Calculated properties

Q: What does DFT-r2SCAN give for orthorhombic Y₂AlGe₃ (space group Pnma)?
A: The formation enthalpy is -0.71 eV per atom.

When ZnGa2GeN4 (alloy, P63mc) is measured, the band gap is 3.02 eV.
Q: What does DFT-HSE06 give for ZnGa2GeN4 (space group Pmn21)?
A: The calculated E_g is 3.24 eV.

Task: estimate the r2SCAN+U result for the trigonal RbK₂GdV₂O₈ (0001) surface (space group P-3m1) (remark: may be polar).
Answer: specific surface energy 0.77 J m⁻²

Task: estimate the DFT-r2SCAN result for cubic Zr₂CoNi (space group Fm-3m).
Answer: maximum atomic magnetic moment μ_max 1.50 Bohr magnetons, magnetization 0.02 T and unsigned degree of spin polarisation at E_F 3 %

Q: What does DFT-r2SCAN give for half-Heusler YAuPb?
A: The bulk modulus K is 80 GPa.

Task: estimate the DFT-r2SCAN result for rhombohedral Fe₁₅GaGe₄ (space group R-3m).
Answer: magnetic moment 1.81 μB/atom

Q: What does DFT-r2SCAN give for hexagonal ScCuSi (space group P-62m)?
A: The ρ_ph(300 K) along the best-conducting direction (r2SCAN) is 17.70 uOhm cm and the weight resistivity due to phonon scattering (T = 300 K) is 142.6 μΩ cm g/cm³.

Q: What does DFT-HSE06 give for monoclinic LaV₃O₉ (space group P2₁/m)?
A: The formation enthalpy is -2.70 eV per atom.

Task: estimate the DFT-r2SCAN result for the monoclinic CaGa₄O₇ (111) surface (space group C2/c).
Answer: specific surface energy 1.09 J m⁻²

Task: estimate the Boltzmann equation in r2SCAN result for rhombohedral ZnAlPSe (space group R3m).
Answer: fraction of the phonon thermal conductivity carried by interband tunneling at 300 K (r2SCAN BTE) 0.28 %, anisotropy factor κ_lat(max)/κ_lat(min) at T = 300 K from the BTE with the r2SCAN meta-GGA 1.34, lattice thermal conductivity along the least conductive direction at 300 K (BTE, r2SCAN) 20.09 W/(m K), average frequency-normalised phonon linewidth at 300 K (Boltzmann transport, r2SCAN) 0.75 % and κ_l,avg at T = 300 K (r²SCAN) 24.6 W/(m K)

Q: What does anisotropic Eliashberg theory in r2SCAN give for rhombohedral Sc₄ZnAl₃ (space group R-3m)?
A: The superconducting transition temperature from anisotropic Eliashberg theory in r2SCAN, including any correction for spin-orbit coupling is 0.0 K.

Task: estimate the DFT-r2SCAN result for tetragonal MgHg₄Te₅ (space group I-4m2).
Answer: e-ph coupling parameter for 0.1 doped holes per atom using the r²SCAN functional 0.27, r2SCAN ω_ln for hole doping of 0.1 per atom 4.8 meV, T_c (anisotropic, r2SCAN, 0.1 holes/atom) 0.0 K and r2SCAN superconducting transition temperature at a doping of 0.1 holes per atom 0.0 K